DFT results

Formula & Symmetry & Functional & Computed E$_g$ [eV] & experimental value \\
\hline
TlBi2O4Br & P4/nmm & HSE06 & 0.00 & - \\
CsRb$_2$LuTa$_2$O$_8$ & P$\bar{3}$m1 & r2SCAN & 5.08 & - \\
CaSi(OH)$_6$ & R3 & r2SCAN+rVV10 & 5.60 & - \\
LaAl(BO$_3$)$_2$ & R$\bar{3}$ & HSE06 & 7.13 & - \\
beta-MgCl$_2$ & - & DD-RSH-CAM & 8.87 & MgCl2 (R-3m): band gap = 7.5 eV (estimated from Cl K X-ray emission and absorption spectra) \\
SrGaSnH & P3m1 & r2SCANh & 1.10 & - \\
PbSnO2 & P4mm & DD-r2SCANH with spin-orbit coupling & 1.14 & - \\
Li$_3$N & P6/mmm & PBE & 1.06 & band gap = 2.2 eV (300 K) \\
Li$_2$Pt$_3$S$_4$ & Immm & HSE06 & 1.49 & - \\
NaMn2N3 & C2/m & r2SCAN & 0.00 & - \\
LaNi$_4$C & P6/mmm & r2SCAN & 0.00 & - \\
BeH$_2$P$_2$O$_5$ & I2$_1$3 & HSE06 & 8.41 & - \\
ThRhBi & F$\bar{4}$3m & HSE06 & 1.02 & - \\
SrCaF$_4$ & I4$_1$/amd & r2SCAN & 7.75 & - \\
BiBeO2Cl & C2221 & G0W0 with spin-orbit coupling & 3.80 & - \\
ZrNb4Be2Si & I4/mcm & r2SCAN & 0.00 & - \\